1. PtCo in P-3m1, biaxial ε∥ = -0.5%, (0001) plane: EAM (force field) V/N 13.0 Å³/atom [measured: unstrained PtCo (P4/mmm): volume 13.34 Å³/atom (diffraction)]
2. xenotime-type scandium(III) phosphate, +1.6% [100] uniaxial strain: r2SCAN V/N 10.6 Å³/atom [measured: unstrained ScPO4 (I41/amd): volume 10.50 Å³/atom (diffraction)]
3. Mn6BSi2 in P-62m, FM state: r2SCAN V/N 12.0 Å³/atom
4. FeGe4S2Te3 in Cm: SevenNet-l3i5 (machine-learned potential) V/N 22.4 Å³/atom
5. SnGe3Te4 in R-3m: MACE-MPA-0 (machine-learned potential) V/N 28.4 Å³/atom
6. Al2Ga4N5As in Cm: PBEsol V/N 12.7 Å³/atom
7. Hf3Fe in Pm-3n: PBEsol (remark: not the ground state) V/N 18.2 Å³/atom
8. Al4Cu3PtTa4 in Amm2, at 10 GPa: r2SCAN V/N 14.0 Å³/atom
9. CoIrHf6 in I4/mmm: MACE-MPA-0 (machine-learned potential) V/N 19.4 Å³/atom
10. Pt4CuZn3 in I4/mmm, -3% biaxial strain in the (110) plane: r2SCAN V/N 13.6 Å³/atom
11. Sc3CoAg2 in Cmmm, +1.2% biaxial strain in the (001) plane: LDA V/N 17.2 Å³/atom
12. Cu2La2Ba2Se3S3 in Pm, biaxial ε∥ = +4.5%, (001) plane: PET-MAD-S 1.6+D3(BJ) (machine-learned potential) V/N 29.1 Å³/atom
13. Ni2Co4WMo in Cmmm, biaxial ε∥ = -1.2%, (010) plane: MACE-MPA-0 (machine-learned potential) V/N 11.5 Å³/atom
14. RbK2Cu3P2 in R-3m, +0.75% uniaxial strain along [11-20]: PBEsol V/N 23.0 Å³/atom
15. Bi2InAu2 in P21/m, biaxial ε∥ = -1.6%, (100) plane: PBEsol V/N 25.4 Å³/atom
16. carbon dioxide in P42/mnm: optB88-vdW V/N 13.6 Å³/atom [measured: CO2 (Pa-3): volume 14.82 Å³/atom (150 K, diffraction)]
17. FeNi7B4 in Cmm2: OFR2 V/N 8.6 Å³/atom
18. Ta7Ni in I4/mmm, at 1.5 GPa: PBEsol V/N 16.7 Å³/atom
19. Pb2Fe2Ca2C in C2/m: r2SCAN V/N 20.4 Å³/atom
20. Zn2BeSSe2 in Imm2: PET-OMAD-S (machine-learned potential) V/N 19.4 Å³/atom
21. Al4CuCoW2 in R-3m: vdW-DF-cx V/N 13.9 Å³/atom
22. Ag6Pt in R-3m, at 10 GPa: PBEsol V/N 15.4 Å³/atom
23. BaSrFe4O8 in P-31m: PBEsol (remark: not the ground state) V/N 14.9 Å³/atom [measured: volume 14.83 Å³/atom (diffraction)]
24. HgCdBe6Te8 in F-43m: HSE06 V/N 25.4 Å³/atom
25. C4H10N2S4 in P21/c, at 8 GPa: vdW-DF3-opt2 (remark: doubtful: the k-mesh, or the interpolation on it, may be too coarse) V/N 8.5 Å³/atom
26. Ir3Te4 in R-3m, biaxial ε∥ = +0.8%, (11-20) plane: r2SCAN V/N 24.1 Å³/atom
27. Sn3SeTe2 in I4/mmm, at 1 GPa: r2SCAN V/N 30.0 Å³/atom
28. In3Ca7O2 in Cmmm, at 0.5 GPa: MACE-MPA-0 (machine-learned potential) V/N 24.1 Å³/atom
29. Fe4Co in C2/m: PBEsol V/N 11.0 Å³/atom
30. InIr2B in Cmcm: r2SCAN V/N 13.8 Å³/atom
31. MgBi2O6 in P-31m: r2SCAN V/N 12.9 Å³/atom
32. Zn2Hg3S5 in R3m, biaxial ε∥ = +1%, (11-20) plane: HSE06 V/N 23.8 Å³/atom